Simulation summary

monoclinic YSc<sub>4</sub>In<sub>2</sub>N<sub>7</sub> [Cm], +2.4% uniaxial strain parallel to [010] | PBEsol | V/N: 12.2 A^3/atom
cubic AlLu₂O₆Ti [Fm-3m] | PBEsol | V/N: 10.5 A^3/atom
orthorhombic Al<sub>8</sub>PAs<sub>6</sub>Sb [Pmm2] | PBEsol | V/N: 23.3 A^3/atom
tetragonal H<sub>2</sub>S [P4<sub>2</sub>nm] | PBEsol+D3(BJ) | V/N: 11.6 A^3/atom [lab value: H2S (P42): volume 15.50 Å³/atom (diffraction)]
tetragonal ordered Hf<sub>0.75</sub>Zr<sub>0.25</sub>O<sub>2</sub> [P-42m], biaxially strained by +2% in the (001) plane | PBEsol | V/N: 11.2 A^3/atom
RbKO8Br2 [R3m] | PBE+D3(BJ) | V/N: 20.7 A^3/atom
Hf3Si3N8 [R3] | PET-OMat-S+D3(BJ) (machine-learned potential) | V/N: 11.6 A^3/atom
AgAs₂CuS₂ [Pmn2₁], -0.5% uniaxial strain along [100] | PBE+D3 | V/N: 21.2 A^3/atom